Calculated properties

We ran PET-OMat-S (machine-learned potential) on copper (Cu) and found that its bulk modulus is 145 GPa. Measurements on it find a bulk modulus of 131 GPa (approximate).
We ran MACE-MPA-0 (machine-learned potential) on ZrGeN₂ [#123] and found that its bulk modulus is 151 GPa.
When K₃TaNb₂O₉ [#8] is calculated with SevenNet-0 (machine-learned potential), the bulk modulus is 119 GPa.
When ordered Hg₀.₅Cd₀.₅CO₃ [#148] is calculated with MACE-MPA-0 (machine-learned potential), the bulk modulus is 80 GPa.
When ScY₂AlO₆ [#187] (fixed ScIn₂AlO₆ cell) is calculated with MACE-MPA-0+D3(BJ) (machine-learned potential), the bulk modulus is 205 GPa.
When rock salt vanadium nitride is calculated with DFT (LDA), the bulk modulus is 363 GPa. In experiments on VN (Fm-3m), the bulk modulus is 267.7 GPa (film, from elastic constants measured by line-focus acoustic microscopy).
We ran DFT-PBEsol on ordered Mg₀.₆Zn₀.₄O [#166] and found that its bulk modulus is 168 GPa.
When silicon (Si) is calculated with PET-OMAD-S (machine-learned potential), the bulk modulus is 88 GPa. In experiments on Si (Fd-3m), the bulk modulus is 98 GPa (diamond).
We ran PBE+D3(BJ) on BiPSeTe2 [R3m] and found that its bulk modulus is 43 GPa.
When Fe4CoO5 [I4/mmm] is calculated with MACE-MPA-0 (machine-learned potential), the bulk modulus is 183 GPa.
We ran MACE-MPA-0 (machine-learned potential) on nickel (Ni) and found that its bulk modulus is 216 GPa. In experiments on it, the bulk modulus is 186 GPa (isothermal).
When cadmium telluride (CdTe) is calculated with PET-OMAD-S (machine-learned potential), the bulk modulus is 41 GPa. Measurements on it find a bulk modulus of 42.1 GPa.
When Ba₃MgP₂O [#123] is calculated with SevenNet-l3i5 (machine-learned potential), the bulk modulus is 34 GPa.
We ran DFT (LDA) on β-HgS [F-43m] (on the lattice of CdS) and found that its bulk modulus is 78 GPa. Experimentally, unstrained HgS (phase not stated) has a bulk modulus of 68.6 GPa.
We ran PW91 on B1 lead selenide and found that its bulk modulus is 47 GPa. Experiment gives it a bulk modulus of 54.1 GPa (298 K).
When ordered In₀.₅Al₀.₅As₀.₅Sb₀.₅ [#25] (fixed InGaAsSb cell) is calculated with DFT-PBEsol, the bulk modulus is 55 GPa.
We ran DFT-PBE on silver antimony sulfide (AgSbS₂) [#160] and found that its bulk modulus is 53 GPa.
When Ba₂ScSbO₆ [#123] is calculated with SevenNet-l3i5 (machine-learned potential), the bulk modulus is 122 GPa.
When Sn [Fm-3m] is calculated with PW91, the bulk modulus is 47 GPa. Experimentally, Sn (β, I41/amd) has a bulk modulus of 58.2 GPa (293 K).
When Ta₃PbS₆ [#193] is calculated with MACE-MPA-0 (machine-learned potential), the bulk modulus is 69 GPa.
We ran DFT-PBE on zinc blende mercuric oxide and found that its bulk modulus is 81 GPa. Measurements on HgO (Pnma) find a bulk modulus of 44 GPa (powder, high-pressure X-ray diffraction).
We ran r²SCAN+D3(BJ) on aluminum arsenide (AlAs) [#205] and found that its bulk modulus is 77 GPa. As measured, AlAs (zincblende, F-43m) has a bulk modulus of 77 GPa.
We ran PET-MAD-S 1.6 (machine-learned potential) on ordered In₁.₅Ga₁.₅N₂As [#156] and found that its bulk modulus is 104 GPa.
When ordered Ta₀.₅Nb₀.₅Bi [#44] is calculated with DFT (LDA), the bulk modulus is 132 GPa.